DFT results

formula  space group  case  lab value  method  result
anti-Ruddlesden–Popper Ca4Bi2O  -  -  -  hybrid DFT (HSE06)  calculated smallest direct gap 1.789 eV
corundum-type Mg4Ta2O9  P-3c1  at 12 GPa  -  TPSSh  calculated smallest direct gap 5.384 eV
cubic strontium titanate  -  +4.5% shear, axes [001] and [110]  unstrained SrTiO3 (cubic perovskite, Pm-3m): smallest direct gap = 3.75 eV  DFT-PBEsol  calculated smallest direct gap 1.956 eV
BaCaNH  P6_3mc, hexagonal  -  -  DD-r2SCANH  calculated smallest direct gap 3.051 eV; median energy of the optical transitions 6.021 eV
ordered In0.25Al0.75As0.5P0.5  P3m1, trigonal  -1% [11-20] uniaxial strain  -  DD-PBE0  calculated smallest direct gap 2.239 eV
beta-gallium nitride  -  -2.4% [110] uniaxial strain  unstrained GaN (zincblende, F-43m): band gap = 3.3 eV (0 K)  GW (G0W0@PBEsol)  calculated smallest direct gap 2.862 eV
Ba2OSe  P4/nmm, tetragonal  -  -  DFT (r2SCAN)  calculated smallest direct gap 2.516 eV
ordered PbS0.4Se0.2Te0.4  I4mm, tetragonal  +2.4% (110) biaxial strain, out-of-plane dimension fixed  -  DFT (r2SCAN)  calculated smallest direct gap 0.882 eV
C16H8F2N2O2  P2_1/c, monoclinic  -  C16H8F2N2O2 (P21/c): optical gap = 1.66 eV (film, 20 nm, UV-vis absorption)  rVV10  calculated smallest direct gap 1.018 eV
Pb2AuCuS2F2  P-4m2, tetragonal  -  -  DFT (r2SCAN)  calculated smallest direct gap 1.538 eV
AuS2Br  C2221  -  -  SCAN+rVV10  calculated smallest direct gap 1.125 eV
ordered PbZnSe0.5Te1.5  P3m1, trigonal  -  -  r2SCANh  calculated smallest direct gap 1.364 eV